Within revPBE+D3, scheelite-type BaMoO₄ is found to have an isotropic shear modulus of 24.3 GPa, an isotropic Young's modulus of 63.9 GPa, an isotropic Poisson's ratio of 0.312, an elastic constant C11 of 88.7 GPa, an elastic constant C12 of 48.6 GPa and an elastic constant C13 of 39.7 GPa.
scheelite-type MoO₄Pb was studied in MS2, where its isotropic shear modulus equals 26.4 GPa, its isotropic Young's modulus equals 71.0 GPa, its isotropic Poisson's ratio equals 0.343, its elastic constant C11 equals 115 GPa, its elastic constant C12 equals 70.2 GPa and its elastic constant C13 equals 54.6 GPa. Measurements on it find a shear modulus of 25.05 GPa (298 K, Hill average from single-crystal elastic constants, ultrasonic pulse), a Young's modulus of 66 GPa, a Poisson's ratio of 0.342 (298 K, Hill average from single-crystal elastic constants, ultrasonic pulse), a C11 of 108 GPa (single crystal, 293 K), a C12 of 68 GPa (ultrasound velocities) and a C13 of 53 GPa (ultrasound velocities).